| Formula | Space group | Case | Theory | Remark | Result | experimental value |
|---|---|---|---|---|---|---|
| NbSi2 | Cmcm | on the lattice of ZrSi2 | r²SCAN+SOC | - | calculated E_gap 0.00 eV | unstrained NbSi2 (P6222): band gap 0 eV (a metal, no gap) |
| LiZr2NiIn | #65 | under biaxial strain of -1% in the (001) plane | DFT (LDA) | - | average DOS within approximately ±0.2 eV of the Fermi level 0.802 states/eV per atom; strain energy 1.008 meV atom⁻¹; average in-plane stress (σxx + σyy)/2 (tensile > 0) -0.903 GPa | - |
| LaBiSc2O6 | #155 | same cell size and shape as LaBiAl2O6 | DFT (PBE) | - | average nearest-neighbor distance ⟨dNN⟩ 2.021 angstrom; ⟨dNN⟩ (Sc site, 6-fold coordination) 1.967 angstrom | - |
| VMnFe4 | P-6m2 | - | DFT (PBEsol) | doubtful | average volume per atom 11.4 Å^3/atom | - |
| HfTaNbN3 | #107 | - | PET-OMat-S (machine-learned potential) | - | C11 449.3 GPa; C12 295.9 GPa; C13 128.7 GPa; C33 458.6 GPa; C44 -7.88 GPa | - |
| Zr10AlPb6Sn | #162 | - | DFT (r2SCAN) | - | ΔHf -0.47 eV/atom | - |
| BaHfInSn2 | #65 | - | DFT (PBE) | - | ΔHf -0.23 eV/atom | - |
| YScInN3 | #156 | - | DFT (PBE) | doubtful: it includes the strain energy of another functional's geometry | ΔHf -1.07 eV/atom | - |
| TaNbRu2 | #123 | +2.25% (001) biaxial strain, out-of-plane dimension fixed | PBEsol+SOC | - | average DOS within approximately ±0.2 eV of the Fermi level 0.936 states/eV per atom | - |
| TiVO4 | #30 | uniaxial strain ε = -3% along [001] | DFT (r2SCAN) | doubtful: the run may have ended in a false, metastable or unconverged electronic or spin state | mean strain normal to the load axis 1.183 % | - |
| MgCdSn2O6 | #146 | - | DFT (PBEsol) | - | directional harmonic mean hole mass ⟨1/mh*⟩⁻¹ 2.315 mₑ | - |
| GaAl2Sb2As | #156 | under biaxial strain of +2% in the (10-10) plane | PET-OMAD-S (machine-learned potential) | without LO-TO splitting | highest optical phonon frequency at Γ 330 cm-1 | - |
| W5Mo3 | #155 | - | PET-OMat-S (machine-learned potential) | - | Voigt–Reuss–Hill shear modulus 116.0 GPa; Young's modulus (Voigt–Reuss–Hill average) 303.1 GPa; C11 406.6 GPa; C12 172.2 GPa; C13 204.1 GPa; C33 374.3 GPa | - |
| antifluorite Li2S | - | under biaxial strain of +1% in the (001) plane | GW (G₀W₀@PBE) | - | calculated E_gap 4.94 eV | - |
| β-NiZn | #221 | uniaxial strain ε = -2.4% along [001] | DFT (r2SCAN) | - | average volume per atom 11.6 Å^3/atom | unstrained NiZn (Pm-3m): volume 12.30 Å³/atom (diffraction) |
| HfGe3O8 | #65 | - | DFT (r2SCAN) | - | average volume per atom 10.1 Å^3/atom | - |